First-principles data

| Compound | Space group | Case | Method | Remark | Result | experiment |
|---|---|---|---|---|---|---|
| PdWO4 | Cmcm | no spin | r²SCANh | - | formation energy -1.55 eV/atom | - |
| orthorhombic ZnRuF₇ | Imma, orthorhombic | - | r²SCAN+rVV10 | - | largest site-resolved magnetic moment 1.57 Bohr magnetons; saturation magnetisation μ_0M_s 0.00 T; ferromagnetic stabilization energy relative to the lowest competing magnetic order -3 meV per magnetic atom | - |
| hexagonal HfMnCo₂B₂ | P6/mmm, hexagonal | - | DFT-r2SCAN | - | shear modulus G 152 GPa; Young modulus 378 GPa | - |
| rhombohedral FeAl₁₅C₁₂ | R3m, rhombohedral | double counting: fixed, bands: r2scan, kelvin: 600 | r²SCAN+DMFT at 600 K with a fixed double counting, paramagnetic | - | DMFT gap in the paramagnetic phase 0.0 eV; largest long-lived local moment along one axis in paramagnetic DMFT 1.05 Bohr magnetons; largest DMFT instantaneous local moment m_inst along the spin quantisation axis 1.78 Bohr magnetons | - |
| cubic HfCo₂Be(311) | Fm3̄m, cubic | - | DFT-r2SCAN | - | surface energy per unit area 2.34 J/m² | - |
| triclinic GaTi₃O₆ | P1, triclinic | - | r²SCAN+U | - | ρ 4.20 g/cm3; E_compound − E_competing phases 55 meV per atom | - |
| rhombohedral MnCo₂Al₄ | R3̄m, rhombohedral | - | DFT-r2SCAN | - | shear modulus G 91 GPa; Young modulus 226 GPa | - |
| monoclinic Y₈MnFe₃Sc₃AlO₂₄ | Cc, monoclinic | - | DFT-r2SCAN | - | ρ 5.35 g/cm3; E_compound − E_competing phases 30 meV per atom; cohesive energy per atom 6.66 eV/atom | - |
| monoclinic NbCO₄ | C2/m, monoclinic | - | r²SCAN+rVV10 | - | formation energy -2.14 eV/atom | - |
| monoclinic Ga₂O₃ | - | - | DFT-r2SCAN | - | ρ 5.93 g/cm3; E_compound − E_competing phases -335 meV per atom; cohesive energy per atom 4.93 eV/atom | density 5.88 g/cm³ (beta), cohesive energy 4.94 eV per atom (heats of formation) |
| orthorhombic SiOI₂ | Pna2₁, orthorhombic | - | DFT-r2SCAN | - | shear modulus G 3 GPa; Young modulus 8 GPa | - |
| tetragonal Lu₂BeO₄ | I4/mmm, tetragonal | - | DFT-HSE06 | - | calculated VBM–CBM gap 3.56 eV | - |
| orthorhombic Zn₅CN₂ | P222₁, orthorhombic | - | r²SCAN+rVV10 | - | formation energy -0.05 eV/atom | - |
| monoclinic LaFeF₆ | P2₁/m, monoclinic | - | r²SCAN+U | - | formation energy -3.54 eV/atom | - |
| monoclinic V₃C₂ | C2/m, monoclinic | - | DFT-r2SCAN | - | ρ 5.70 g/cm3; cohesive energy per atom 6.43 eV/atom; electronic density of states at the Fermi level N(EF) 0.539 per eV per atom | - |
| tetragonal Be₄HgZnP₄ | P4̄m2, tetragonal | - | DFT-r2SCAN | - | formation energy -0.20 eV/atom | - |
| monoclinic Sr₃VSb₃ | C2/m, monoclinic | - | DFT-HSE06 | the magnetic order is undecided | net magnetization 0.00 μB/atom | - |
| CaMn3Au2 | P6/mmm | - | DFT-r2SCAN | - | compression modulus 76 GPa | - |
| tetragonal Ti₄CrC₅ | I4/m, tetragonal | double counting: fixed, bands: r2scan, kelvin: 600 | r²SCAN+DMFT at 600 K with a fixed double counting, paramagnetic | - | DMFT gap in the paramagnetic phase 0.0 eV; DMFT mass enhancement 1.50; DMFT Sommerfeld coefficient per mole of formula units 14.9 mJ/(mol K²); largest long-lived local moment along one axis in paramagnetic DMFT 0.70 Bohr magnetons; largest DMFT instantaneous local moment m_inst along the spin quantisation axis 2.03 Bohr magnetons | - |
| Ba2CuSe3 | P4/nmm | - | DFT-r2SCAN | - | volume per atom 29.4 Å^3/atom | - |
| CrTeBr | I41md | - | r²SCAN+rVV10 fit to orders, Monte Carlo | - | TC from Jij fitted to energies of spin configurations 180 K | - |
| monoclinic Sc₃O₅ | C2/c, monoclinic | - | DFT-r2SCAN | - | calculated direct band gap 3.80 eV | - |
| orthorhombic Mg₂GeO₄ | Imma, orthorhombic | non-spin-polarized | DFT-r2SCAN | - | volume per atom 10.2 Å^3/atom | Mg2GeO4 (Fd-3m): volume 10.01 Å³/atom (diffraction) |
| monoclinic B₄O₅S | C2, monoclinic | - | r²SCAN+rVV10 | - | ρ 2.17 g/cm3; E_compound − E_competing phases 64 meV per atom; cohesive energy per atom 6.42 eV/atom | - |